First-principles data

Au₂Mn (I4/mmm, No. 139) / DFT (PBEsol) / Drude plasma energy (along c): 6.198 eV / resistivity times mean free path, ρλ (mean over directions): 11.61 10⁻¹⁶ Ω m² / resistivity times mean free path, ρλ (in the basal plane): 10.90 10⁻¹⁶ Ω m² / resistivity times mean free path, ρλ (along c): 13.37 10⁻¹⁶ Ω m²
FeNi2 (I4/mmm), on the lattice of PtNi2 / DFT (PBEsol) / Drude plasma energy (along c): 5.187 eV / resistivity times mean free path, ρλ (mean over directions): 7.423 10⁻¹⁶ Ω m² / resistivity times mean free path, ρλ (in the basal plane): 6.118 10⁻¹⁶ Ω m² / resistivity times mean free path, ρλ (along c): 12.94 10⁻¹⁶ Ω m²
AlB2-type CrB₂, pressure: 16 GPa / DFT (PBE) / Drude plasma energy (along c): 6.322 eV / resistivity times mean free path, ρλ (mean over directions): 6.099 10⁻¹⁶ Ω m² / resistivity times mean free path, ρλ (in the basal plane): 7.008 10⁻¹⁶ Ω m² / resistivity times mean free path, ρλ (along c): 4.843 10⁻¹⁶ Ω m²
Cu₃Ni (R3̄m, No. 166) / DFT (PBEsol) / Drude plasma energy (along c): 6.056 eV / resistivity times mean free path, ρλ (mean over directions): 7.353 10⁻¹⁶ Ω m² / resistivity times mean free path, ρλ (in the basal plane): 6.519 10⁻¹⁶ Ω m² / resistivity times mean free path, ρλ (along c): 9.883 10⁻¹⁶ Ω m²
WC-type NbN (P6̄m2, No. 187) / AM05 (remark: doubtful) / Drude plasma energy (along c): 1.428 eV [measured: NbN (Fm-3m): plasma energy = 10.6 eV (film, ellipsometry)]
1T-TiTe₂ / PBE+D3(BJ) (remark: doubtful) / Drude plasma energy (along c): 2.287 eV
PdCo₃ (P6̄m2, No. 187), lattice fixed to that of Co₃Cu / DFT (PBE) / Drude plasma energy (along c): 5.308 eV / resistivity times mean free path, ρλ (mean over directions): 6.881 10⁻¹⁶ Ω m² / resistivity times mean free path, ρλ (in the basal plane): 6.069 10⁻¹⁶ Ω m² / resistivity times mean free path, ρλ (along c): 9.392 10⁻¹⁶ Ω m²
NbWC (P3m1, No. 156), lattice fixed to that of TaNbC / DFT (PBEsol) (remark: doubtful) / Drude plasma energy (along c): 5.822 eV
PdPtNi2 (P4mm) / DFT (PBE) / Drude plasma energy (along c): 5.158 eV / resistivity times mean free path, ρλ (mean over directions): 6.792 10⁻¹⁶ Ω m² / resistivity times mean free path, ρλ (in the basal plane): 6.098 10⁻¹⁶ Ω m² / resistivity times mean free path, ρλ (along c): 8.793 10⁻¹⁶ Ω m²
NiPtCo (P3m1, No. 156) / DFT (PBEsol) / Drude plasma energy (along c): 5.438 eV / resistivity times mean free path, ρλ (mean over directions): 5.926 10⁻¹⁶ Ω m² / resistivity times mean free path, ρλ (in the basal plane): 4.995 10⁻¹⁶ Ω m² / resistivity times mean free path, ρλ (along c): 9.453 10⁻¹⁶ Ω m²
NiMnFe₂ (P3m1, No. 156) / DFT (PBE) / Drude plasma energy (along c): 4.049 eV / resistivity times mean free path, ρλ (mean over directions): 6.049 10⁻¹⁶ Ω m² / resistivity times mean free path, ρλ (in the basal plane): 5.240 10⁻¹⁶ Ω m² / resistivity times mean free path, ρλ (along c): 8.749 10⁻¹⁶ Ω m²
L10 FePt (P4/mmm) / DFT (PBE) / Drude plasma energy (along c): 5.992 eV / resistivity times mean free path, ρλ (mean over directions): 7.780 10⁻¹⁶ Ω m² / resistivity times mean free path, ρλ (in the basal plane): 6.899 10⁻¹⁶ Ω m² / resistivity times mean free path, ρλ (along c): 10.45 10⁻¹⁶ Ω m²